compound & symmetry & case & method & remark & result & observed \\
\hline
MoPd3 & No. 139 & - & GGA-PBEsol & - & volume 14.5 Å³/atom & - \\
HfNiGe & No. 216 & using the HfNiSn cell parameters & GGA-PBEsol & - & mean distance to the nearest neighbour 2.613 Å; mean distance from the Ge site to its 4 nearest neighbours 2.613 Å & - \\
lithium iodide & No. 225 & +1.5% (001) biaxial strain & GGA-PBE & - & computed smallest direct gap 4.382 eV & unstrained LiI (rock salt, Fm-3m): band gap = 6.1 eV (mostly low-temperature values) \\
Ti2Ag & No. 139 & - & GGA-PBEsol & - & phonon-limited resistivity at 300 K 24.3 μΩ cm & - \\
Ni3Sn2P2 & No. 166 & - & GGA-PBEsol & - & elastic constant C33 189.4 GPa; elastic constant C44 51.42 GPa; Poisson's ratio (Hill average) 0.341; longitudinal speed of sound in a polycrystal 4.825 km/s; transverse speed of sound in a polycrystal 2.373 km/s; elastic Debye temperature 320.7 K & - \\
elemental sodium & No. 229 & -1% (110) biaxial strain & GGA-PBE & - & density of states within about 0.2 eV of the Fermi level 0.455 states/eV per atom; mean Fermi velocity 10.76 10⁵ m/s; Drude plasma energy (mean over directions) 6.055 eV; resistivity times mean free path, ρλ (mean over directions) 13.92 10⁻¹⁶ Ω m² & unstrained Na (Im-3m): plasma energy = 5.7 eV (by fitting optical data) \\
K2PtCl6-type rubidium hexachlorotitanate(IV) & - & - & r²SCAN & - & volume 27.6 Å³/atom & volume = 27.13 Å³/atom (diffraction) \\
SnSi3O8 & No. 71 & - & PET-OMAD-S (machine-learned potential) & - & shear modulus (Hill average) 148.2 GPa; Young's modulus (Hill average) 371.8 GPa; highest zone-centre vibration of the computed cell 906.3 cm⁻¹; Poisson's ratio (Hill average) 0.254; longitudinal speed of sound in a polycrystal 9.364 km/s; transverse speed of sound in a polycrystal 5.376 km/s & - \\
rutile-type silicon dioxide & - & [110] axis strained by -3.6%, remaining dimensions unchanged & GLLB-SC & - & hole mass (harmonic mean over directions) 1.467 m_e & - \\
titanium mononitride & - & +2.4% [001] uniaxial strain & GGA-PBEsol & - & density 5.441 g/cm³; mean distance to the nearest neighbour 2.094 Å; shortest distance from Ti to its first shell of neighbours 2.094 Å; longest distance from Ti to its first shell of neighbours 2.152 Å; mean transverse strain -0.355 % & unstrained TiN (face-centred cubic, Fm-3m): density = 5.4 g/cm³ (298 K) \\
zinc blende cadmium(II) selenide & - & 4 GPa & PBEsol+SOC & - & computed smallest direct gap 0.482 eV & CdSe (zincblende, F-43m) at ambient pressure: band gap = 1.7 eV (300 K) \\
TiWHfC & No. 187 & - & LAK & doubtful: it includes the strain energy of another functional's geometry & formation energy -0.24 eV/atom & - \\